Formula, Space group, System, Method, Remark, Result, lab value
Cd3S2Se, No. 156, -, PBEsol, -, mass per unit volume 5.130 g/cm^3; mean NN distance 2.543 Å; a 4.183 Å; c-axis length 20.52 Å; mean Cd-site bond distance (CN = 4) 2.564 Å, -
Ni2NCl, No. 115, -, PBE, doubtful, electronic DOS in a window of about ±0.2 eV centered on the Fermi energy 0.463 states/eV per atom, -
Mg2GeSiN4, Pc, +3% shear strain between [100] and [010], r2SCAN, -, hole effective mass m_h* harmonically averaged over directions 1.683 mₑ; E_strained − E_unstrained 2.688 meV per atom; shear stress σ_s 2.560 GPa, -
Mo3Ti4N7, No. 12, keeping the Zr3Ti4N7 lattice, optB86b-vdW, -, electronic DOS in a window of about ±0.4 eV centered on the Fermi energy 0.446 states/eV per atom, -
HfTiV2O8, No. 35, (010)-plane biaxial strain: +2%, r2SCAN, -, electronic DOS in a window of about ±0.4 eV centered on the Fermi energy 0.319 states/eV per atom; electron spin polarization in an energy window around E_F 99.96 %; highest spin moment of any atom 1.201 μB; E_strained − E_unstrained 25.26 meV per atom; mean biaxial stress (tension positive) 11.46 GPa, -
Sc5Al3N8, Pm, Pm order with 33% unlike pairs, optB88-vdW, -, calculated band-gap energy 0.54 eV, -
Ga2AlN3, No. 156, -, GW (G₀W₀@PBE), -, calculated band-gap energy 3.61 eV, "Ga2AlN3 (alloy, P63mc): band gap 4.09 eV (film, photoluminescence peak)"
Cu5S4Te, Cm, -, PBE+D3(BJ), doubtful: it includes the strain energy of another functional's geometry, ΔE_f -0.16 eV per atom, -